Calculated properties

At the DFT (LDA) level, Pb4GeSn3 (P2) (+1% uniaxial strain along [001]) shows a N(E) within ~0.2 eV of EF of 0.123 states/eV per atom, an elastic strain energy of 0.376 meV atom⁻¹ and a uniaxial tensile stress (negative in compression) of 0.396 GPa.

According to HSEsol, orthorhombic ordered Mg0.5Zn0.5O (Pmmn, no. 59) has a calculated Eg of 3.80 eV. Experiment gives Mg0.5Zn0.5O (alloy, P63mc) a band gap of 4.5 eV (film).

At the DFT-PBE level, hexagonal nickel(II) sulfide (P6_3/mmc, no. 194) (on the lattice of CuS) shows a N(E) within ~0.4 eV of EF of 1.057 states/eV per atom, a spin polarization ratio near the Fermi energy of -18.01 % and a highest spin magnetic moment among all atomic sites of 0.433 μ_B. Experimentally, unstrained NiS (B8 (NiAs type), P63/mmc) has an ordered moment of 1.5 μB (for Ni, at 0 K).

According to DFT-PBEsol, monoclinic PtCu3Al6 (Pm, no. 6) (-1% uniaxial strain along [001]) has a longest Pt bond length in the first coordination shell of 2.888 Å and an average strain perpendicular to the loading direction of 0.292 %.

At the DFT (LDA) level, 3C-silicon carbide (remark: without LO-TO splitting) shows a highest optical phonon frequency at Γ of 799 cm⁻¹. When SiC (F-43m) is measured, the highest zone-centre phonon is 797.5 cm⁻¹ (3C (zinc blende), 292 K, FTIR reflectance).

At the DFT-PBE level, cubic silver arsenate (P-43n, no. 218) (on the lattice of Ag3PO4) (remark: doubtful) shows an average distance from the As site to its 4 nearest neighbors of 1.718 Å.

According to GFN1-xTB (tight binding), monoclinic GeSi2N4 (Cc, no. 9) has a calculated Eg of 3.54 eV.

According to DFT-PBE, fcc iridium (Fm-3m, no. 225) has a bulk modulus B of 350 GPa. In the lab, it shows a bulk modulus of 341 GPa (fcc, 300 K, neon pressure medium, to 70 GPa, XRD compression).

According to DFT-PBE, monoclinic ordered InSe0.25S0.75 (Pm, no. 6) (remark: doubtful: it relaxed to a cell whose proportions differ from the given one's by over 8%) has a volume per atom of 26.8 Å³/atom.

At the HSEsol level, a two-dimensional (2D) nanosheet of SnPtSe4 (on the lattice of SnPtS4) shows an ionization energy of 5.70 eV.

At the DFT-PBEsol level, orthorhombic GaAl2N3 (Pmmn, no. 59) shows a volume per atom of 8.7 Å³/atom.

According to HSE06@PBE, a sheet of Hf4P2Se3SCl2 has a calculated Eg of 0.69 eV.

At the HSEsol level, trigonal Sc2CO (P3m1, no. 156) (on the lattice of Ga2CO) shows a calculated Eg of 1.98 eV.

According to SevenNet-l3i5 (machine-learned potential), tetragonal Pb3Sn2O7 (I4/mmm, no. 139) has a formation energy from the elements of -1.29 eV per atom.

According to LDA+U, Sb2RuCoO6 (P4mm) (at 4 GPa) has a N(E) within ~0.2 eV of EF of 0.374 states/eV per atom.

At the DFT-r2SCAN level, NbRuAl2 (I-4m2) shows a formation energy from the elements of -0.41 eV per atom.